We ran r²SCAN on LaY3NiTe4 (No. 160) and found that its redness a* less yellowness b* is -4.0. We ran r²SCAN on BaAg8(010) (No. 63) and found that its surface energy is 0.77 J/m². When Lu2Al3C3N (No. 194) is calculated with r²SCAN, the volume is 12.4 Å³ per atom. We ran HSE on Sr3BP3 (P63/m) and found that its volume is 27.2 Å³ per atom. We ran r²SCAN on CaMgAg5 (I-4m2) and found that its volume is 19.8 Å³ per atom. We ran r²SCAN on Zr2GeN4 (No. 227) and found that its energy of formation is -1.08 eV per atom. When Ca2Y2Sc2ZrTiO12 (No. 7) is calculated with r²SCAN, the net moment is 0.00 μB per atom. We ran HSE on Nb3SI7 (No. 12) and found that its theoretical least direct gap is 1.54 eV. We ran Boltzmann equation in the hybrid HSE06 on GaCrVO4Cl (No. 2) and found that its share of the lattice thermal conductivity that is tunnelling between modes at 300 K by the Boltzmann equation in HSE06 is 1.19 % and its mean width of the phonons, as a share of their frequency, in HSE06 at 300 K is 0.8 %. When α-MoO3 (Pnma) is calculated with HSE, the theoretical least direct gap is 4.24 eV. Measurements on MoO3 (orthorhombic alpha-MoO3, Pnma) find a smallest direct gap of 3.2 eV (nanostructure, diffuse reflectance spectroscopy). When ZrTeSe2 (No. 14) is calculated with r2SCAN+rVV10, the energy of formation is -1.13 eV per atom. When Ba3Mg2Cd4As6 (No. 139) (carriers: both) is calculated with HSE, the least vertical distance from the electrons' band to the next, near its edge, in HSE06, up to 5 eV is 0.12 eV, the hole mass in HSE06, in the lightest direction is 0.21 mₑ, the hole mass in HSE06, in the heaviest direction is 1.95 mₑ, the assured density-of-states mass of the holes in HSE06 is 1.89 mₑ, the complexity factor of the holes in HSE06 is 6.9 and the assured complexity factor of the holes in HSE06 is 6.9. We ran AMSET without the carriers' screening of phonons (r2SCAN's bands fitted to HSE06's, with spin-orbit coupling) on Ca3Bi2Te6 (No. 166) and found that its mobility with 10¹⁹ holes per cm³ at 600 K by AMSET is 12 cm²/(V s). When CaLuHf2N4 (R-3m) is calculated with r²SCAN, the shear modulus is 158 GPa and the Young's modulus is 378 GPa. We ran Boltzmann equation in PET-MAD, on a structure that the potential relaxed and DFT didn't on MoSBr (No. 216) (temperature: 300) and found that its mean lattice thermal conductivity at 300 K by the Boltzmann equation in a learned potential is 4.14 W/(m K), its lattice thermal conductivity in its best direction at 300 K by the Boltzmann equation in a learned potential is 4.14 W/(m K), its lattice thermal conductivity in its worst direction at 300 K by the Boltzmann equation in a learned potential is 4.14 W/(m K), its ratio of the best direction's lattice thermal conductivity to the worst's at 300 K by the Boltzmann equation in a learned potential is 1.00, its mean lattice thermal conductivity with one isotope of each element at 300 K by the Boltzmann equation in a learned potential is 4.20 W/(m K) and its mean width of the phonons, as a share of their frequency, at 300 K by the Boltzmann equation in a learned potential is 1.08 %. We ran HSE on Rb2Pd3PtSe6 (No. 164) and found that its theoretical least direct gap is 1.99 eV. When Cu2MgSnTe4 (No. 82) (temperature: 300) is calculated with Boltzmann equation in PET-MAD, on a structure that the potential relaxed and DFT didn't, the share of the lattice thermal conductivity that is tunnelling between modes at 300 K by the Boltzmann equation in a learned potential is 0.77 %, the share of the heat-carrying phonons' scattering that is by four-phonon collisions at 300 K by the Boltzmann equation in a learned potential is 17.2 %, the free path beyond which half of the heat is carried at 300 K by the Boltzmann equation in a learned potential is 162.3 nm, the lattice thermal conductivity along a at 300 K by the Boltzmann equation in a learned potential is 7.76 W/(m K), the lattice thermal conductivity along b at 300 K by the Boltzmann equation in a learned potential is 7.76 W/(m K) and the lattice thermal conductivity along c at 300 K by the Boltzmann equation in a learned potential is 7.35 W/(m K). We ran r²SCAN on Cs8Zn3BeTi4O16 (No. 5) and found that its density is 4.84 g/cm³, its energy above competing phases is 15 meV/atom and its cohesive energy is 4.88 eV/atom. When Au3Ge2Si3P6 (I-43m) is calculated with r²SCAN, the theoretical band gap is 0.58 eV. When Cu2Ag6Zn3Si2 (No. 215) is calculated with r²SCAN, the density is 8.65 g/cm³, the energy above competing phases is 114 meV/atom, the cohesive energy is 2.92 eV/atom and the states at Fermi level is 0.20 per eV per atom. When Cu2BeTiSe4 (No. 111) (temperature: 300) is calculated with Boltzmann equation in r2SCAN, the mean lattice thermal conductivity in r2SCAN at 300 K is 6 W/(m K), the lattice thermal conductivity in its worst direction at 300 K by the Boltzmann equation in r2SCAN is 5.42 W/(m K), the ratio of the best direction's lattice thermal conductivity to the worst's at 300 K by the Boltzmann equation in r2SCAN is 1.32, the mean width of the phonons, as a share of their frequency, at 300 K by the Boltzmann equation in r2SCAN is 1.34 % and the share of the lattice thermal conductivity that is tunnelling between modes at 300 K by the Boltzmann equation in r2SCAN is 0.90 %. When Hf6TaN7 (No. 148) is calculated with r²SCAN, the density is 13.99 g/cm³, the energy above competing phases is 79 meV/atom, the cohesive energy is 7.45 eV/atom and the states at Fermi level is 0.29 per eV per atom. When Li2AuTaTe4 (No. 111) (temperature: 300) is calculated with HSE, the lattice thermal conductivity along c at 300 K by the Boltzmann equation in HSE06 is 4.03 W/(m K). We ran r2SCAN+rVV10 on Al3Si10P3(100) (No. 25) (remark: may be polar) and found that its surface energy is 1.58 J/m². When LiIn3AlAs3Se2 (No. 44) is calculated with r2SCAN+rVV10, the Young's modulus is 62 GPa. When RbMoBr4 (No. 14) is calculated with r²SCAN, the theoretical band gap is 2.40 eV. When TiWO4 (No. 65) is calculated with r2SCAN+rVV10, the bulk modulus is 267 GPa. When LuHgF5 (No. 15) is calculated with PBE0, the theoretical band gap is 5.57 eV. We ran HSE on ScSbTe3 (No. 160) and found that its theoretical least direct gap is 1.01 eV. We ran B3LYP on Li2Ti3Pt2AuAl3 (No. 44) and found that its energy of formation is -0.92 eV per atom. When Ca3Sc4O8(001) (No. 12) is calculated with r²SCAN, the surface energy is 1.00 J/m². When Cr2Ti2O7 (No. 2) is calculated with r2SCAN+U, the largest atomic moment is 2.39 μB and the lead of parallel spins over the best other order is -13.5 meV per magnetic atom.